DFT results

According to r²SCAN+rVV10, BaCaNi3 [P3m1] has a volume of 24.5 A^3/atom.
According to r²SCAN+rVV10, a random alloy of GaxRu1−xSb (x = 0.733) [F-43m, cubic] has a volume of 27.5 A^3/atom.
According to DFT (r2SCAN), a random alloy of SnxHf1−xO2 (x = 0.929) [P4_2/mnm, tetragonal] has a volume of 12.1 A^3/atom.
According to r²SCAN+rVV10, C9H4ClErN2O8 [P-1, triclinic] has a volume of 11.1 A^3/atom.
At the r²SCAN+U level, trirutile NiTa2O6 shows a volume of 11.3 A^3/atom. Experimentally, it has a volume of 11.33 Å³/atom (diffraction).
At the r²SCAN+rVV10 level, a random alloy of As2S2.25O0.75 [P2_1/c, monoclinic] (remark: The cell didn't keep the structure that is given, since its atoms lie 0.36 Å (rms) from their sites, so its values are those of a distorted form) shows a volume of 24.0 A^3/atom.
At the DFT (r2SCAN) level, Pb3O4 [P4_2/mbc, tetragonal] shows a volume of 18.8 A^3/atom. In experiments on it, the volume is 18.20 Å³/atom (293 K, diffraction).
According to r²SCAN+rVV10, 2H-TaSe2 [P6_3/mmc, hexagonal] has a volume of 22.5 A^3/atom. In the lab, it shows a volume of 21.58 Å³/atom (diffraction).